{"formula": "CrB-type VB", "sg": "Cmcm", "xc": "r2SCAN", "volume [Å³/atom]": 9, "measured": "volume 9.43 Å³/atom (diffraction)"}
{"formula": "calcium aluminum telluride (CaAl2Te4)", "sg": "R-3m", "xc": "optB88-vdW", "volume [Å³/atom]": 33}
{"formula": "NaY2OF5", "sg": "I-4m2", "xc": "r2SCAN", "volume [Å³/atom]": 13}
{"formula": "orthorhombic Ag2SO4", "sg": "Fddd", "xc": "r2SCAN+rVV10", "volume [Å³/atom]": 13, "measured": "volume 13.40 Å³/atom (diffraction)"}
{"formula": "Fe21Ge4BAs3", "sg": "P-3m1", "xc": "r2SCAN", "volume [Å³/atom]": 12}
{"formula": "Cs2AgBiBr6 double perovskite", "xc": "HSEsol", "volume [Å³/atom]": 35}
{"formula": "2H-TaSe2", "sg": "P6_3/mmc", "xc": "r2SCAN+rVV10", "volume [Å³/atom]": 22, "measured": "volume 21.58 Å³/atom (diffraction)"}
{"formula": "intermetallic Cu3Cd2Ga", "sg": "P6_3/mmc", "xc": "r2SCAN", "volume [Å³/atom]": 15}
{"formula": "Mg2HgS2Br2", "sg": "C2/m", "xc": "HSE06", "volume [Å³/atom]": 27}
{"formula": "In5Se7", "sg": "R-3", "xc": "r2SCAN+rVV10", "volume [Å³/atom]": 26}
{"formula": "strontium niobium oxide (SrNb2O4)", "sg": "Pbcm", "xc": "HSE06", "volume [Å³/atom]": 13}
{"formula": "AcAl4", "sg": "Imma", "xc": "r2SCAN", "volume [Å³/atom]": 22}
{"formula": "Ba3Al12S20", "sg": "P21", "xc": "r2SCAN", "volume [Å³/atom]": 23}
{"formula": "Zr3GeO7", "sg": "C2/c", "xc": "r2SCANh", "volume [Å³/atom]": 13}
{"formula": "SrCaHf2O6", "sg": "Pmn21", "xc": "r2SCAN+rVV10", "volume [Å³/atom]": 13}
{"formula": "barium beryllium germanide (Ba4Be4Ge19)", "sg": "I-43m", "xc": "r2SCAN", "volume [Å³/atom]": 21}